How well do first-principles methods describe C5H8O4 (P21/c)?

Volume
- experiment: 9.87 Å³/atom (170 K, diffraction)
- experiment: 9.66 Å³/atom (90 K, diffraction)
- calculated, r²SCAN+rVV10: 9.09 Å³/atom